| crystal | space group | system | experiment | functional | remark | result |
|---|---|---|---|---|---|---|
| sodium silicide NaSi | Pm$\bar{3}$m | - | NaSi (C2/c): volume = 24.23 Å³/atom (293 K, diffraction) | PBEsol | - | average volume per atom 19.6 Å^3/atom |
| CdCu$_3$SnSiO$_8$ | R3m | -2% biaxial strain in the (0001) plane | - | PBEsol | - | lattice constant a 5.656 Å; lattice constant c 16.73 Å; volumetric mass density 6.209 g/cm^3; average nearest-neighbor distance 1.855 Å; minimum first-shell distance around Cu 1.929 Å; maximum first-shell bond length around copper 2.297 Å |
| tin sulfide SnS$_2$ | I$\bar{4}$2d | - | - | LDA | doubtful: it includes the strain energy of another functional's geometry | ΔE (vs. P63mc phase) 137.0 meV/atom |
| tetragonal rutile SnO$_2$ | - | - | band gap = 3.5 eV (rutile) | HSE06 | - | calculated VBM–CBM gap 2.83 eV |
| ordered Ta$_{0.5}$Nb$_{0.5}$O$_2$ | Cmmm | at 5 GPa | - | PBEsol | - | lattice constant a 6.932 Å; lattice constant b 6.941 Å; lattice constant c 2.859 Å; volumetric mass density 8.156 g/cm^3; average nearest-neighbor distance 1.998 Å; minimum first-shell distance around Nb 2.010 Å |
| vanadium manganese cobalt arsenide V$_2$MnCoAs$_2$ | R3m | -1.5% biaxial strain in the (11-20) plane | - | PET-OMat-S (machine-learned potential) | - | average volume per atom 13.9 Å^3/atom |
| corundum-type In2O3 | R-3c | +2% biaxial strain in the (0001) plane | unstrained In2O3 (bixbyite, Ia-3): optical gap = 3.71 eV | PBE | - | calculated lowest direct band-gap energy E$_{dir}$ 0.898 eV |
| wurtzite AlAs | P6$_3$mc | -3.6% uniaxial strain along [11-20] | unstrained AlAs (zincblende, F-43m): static permittivity = 10.1 (300 K) | RPBE | - | ε(0) 11.4 |
| CuZr | Pm-3m | -1% biaxial strain in the (111) plane | - | PBE | - | calculated VBM–CBM gap 0.00 eV |
| tungsten phosphide WP | P$\bar{6}$m2 | on the lattice of NbP | - | LDA | - | electronic density of states near the Fermi level (within about 0.2 eV) 0.419 states/eV per atom; mean magnitude of the group velocity on the Fermi surface 6.355 10⁵ m/s |
| ReNbS$_2$Te$_2$ | - | 2D slab, +1.2% biaxial strain in its plane | - | PBEsol | - | strain energy per atom 3.301 meV/atom; average in-plane stress (tensile positive) 1.519 N/m |
| PbZnSSe | Pmm2 | - | - | PBEsol | - | volumetric mass density 6.387 g/cm^3; average nearest-neighbor distance 2.555 Å; lattice constant a 4.082 Å; lattice constant b 5.489 Å; lattice constant c 4.451 Å; average Zn-site bond length (4 nearest neighbors) 2.552 Å |